Calculated properties

formula	symmetry	functional	computed direct band gap [eV]	observed
willemite-II Si3N4	-	HSE03	5.449	Si3N4 (Fd-3m): band gap = 4.85 eV (powder, soft X-ray emission and absorption)
LaLuAl2O6	I-42m, No. 121	r²SCAN+D3(BJ)	4.362	-